Computed values

Compound; Space group; Functional; Formation energy from the elements [eV atom⁻¹]; experiment
CoGa3; P4_2/mnm; PET-OMat-S (machine-learned potential); -0.26; formation enthalpy = -117.6 kJ/mol (powder, 298 K, direct synthesis calorimetry)